DFT results

formula  space group  system  theory  remark  result  observed
Hg3Bi4Sb2  P-1  -  r2SCAN+rVV10  -  mean atomic volume 30.8 Å3/atom  -
GdPdZn  P-62m  -  r2SCAN  the magnetic order is undecided  net spin moment 0.00 μB per atom  -
cubic Tl2O3  -  -  r2SCAN  -  bulk modulus B 129 GPa  bulk modulus = 156 GPa (cubic bixbyite-type, 300 K, high-pressure angle-dispersive powder XRD)
Sr4V4O11  Pm  -  r2SCAN+U  -  bulk modulus B 143 GPa  -
SrIr2Ge2  I4/mmm  -  r2SCAN  -  bulk modulus B 105 GPa  -
Li2GeN2  P21/c  -  AFQMC on cohesion (against r2SCAN)  -  auxiliary-field quantum Monte Carlo correction to the cohesive energy 0.09 eV/atom  -
stibnite (Sb2S3)  -  -  r2SCAN+rVV10  -  net spin moment 0.00 μB per atom  -
Na2CrF4  P21/c  -  HSE06  -  mean atomic volume 13.0 Å3/atom  volume = 12.92 Å³/atom (diffraction)
LiInO2  I41/amd  -  r2SCAN  -  bulk modulus B 108 GPa  -
BaZrTe3  Pnma  -  HSE06  -  calculated smallest valence-to-conduction band separation at the same k-point 0.34 eV; calculated Eg^SOC 0.20 eV  -
Sc3MgRu2  P4/mmm  -  r2SCAN  -  formation enthalpy -0.50 eV/atom  -
CaMnSe2  P3m1  -  r2SCAN  -  max. atomic moment 4.23 μB; saturation magnetisation μ_0M_s 0.00 T; min(E_non-FM) − EFM -51 meV per magnetic atom  -
MgAs2  Pna21  (301)-oriented surface  r2SCAN  may be polar  surface energy 0.58 J/m²  -
NaCaIrH6  F-43m  -  HSE06  -  calculated smallest valence-to-conduction band separation at the same k-point 4.84 eV  -
Sc2OTe2  C2/m  -  diffusion Monte Carlo on cohesion (with LDA's fixed nodes)  -  DMC cohesive energy 5.17 eV/atom  -
KLiBeH4  Pnma  -  r2SCAN  -  formation enthalpy -0.35 eV/atom  -